Calculated properties

[r²SCAN] monoclinic InNbO₄: lattice constant a = 4.862 Å, lattice constant b = 5.803 Å, lattice constant c = 5.158 Å, density = 6.202 g/cm³, mean distance to the nearest neighbour = 1.955 Å, β of the conventional cell = 91.03 ° [experiment: a = 4.843, b = 5.771, c = 5.149 Å (powder X-ray diffraction at ambient conditions, on the paper's own axes)]
[PET-OMat-S (machine-learned potential)] BaLaMnO₄ (space group I4mm): lowest optical phonon at the zone centre (negative if imaginary) = 64.91 cm⁻¹
[MACE-MPA-0 (machine-learned potential)] Sm₂CrMoO₈ (space group I4̄m2), uniaxial strain ∥ [001]: +4.5%, transverse dimensions constant: energy relative to the unstrained cell = 22.65 meV/atom, uniaxial stress, positive in tension = 9.536 GPa
[GGA-PBEsol] HfTi2Pt4Sb4 (space group Aem2) (remark: doubtful: it relaxed to a cell whose proportions differ from the given one's by over 8%): electron effective mass = 0.93 m_e